ordered Ga0.6Al0.4P0.2As0.8 (R3m, #160) was studied in HSE06, where its computed E_gap equals 1.73 eV. titanium dioxide (TiO2) (P6222, #180) was studied in SevenNet-0 (machine-learned potential), where its mean atomic volume equals 20.1 A^3/atom. In the lab, TiO2 (P42/mnm) shows a volume of 10.38 Å³/atom (diffraction). Within PBEsol, Pd3Sn (Pmmn, #59) (-0.8% biaxial strain in the (100) plane) is found to have a distance from Sn to its farthest first-shell neighbor of 2.914 angstrom and a strain perpendicular to the (100) plane of 0.809 %. cadmium antimonide (CdSb) (Fm-3m, #225) was studied in PBEsol, where its mean atomic volume equals 25.7 A^3/atom. When CdSb (Pbca) is measured, the volume is 28.46 Å³/atom (diffraction). Within RPBE, NiCu3As2 (P-4m2, #115) (on the lattice of PtCu3As2) is found to have a computed E_gap of 0.00 eV. Within PBEsol, Al4SiO8 (C2/m, #12) (at 1.5 GPa) is found to have a reciprocal of the direction-averaged inverse hole effective mass of 5.476 m₀. B-Nb2O5 (C2/c) was studied in LDA, where its mean atomic volume equals 11.6 A^3/atom. Experimentally, it has a volume of 11.91 Å³/atom (diffraction). Within HSEsol, ordered Zr0.8Hf0.2O2 (R-3m, #166) (+1% biaxial strain in the (0001) plane) is found to have a computed direct band gap of 5.299 eV.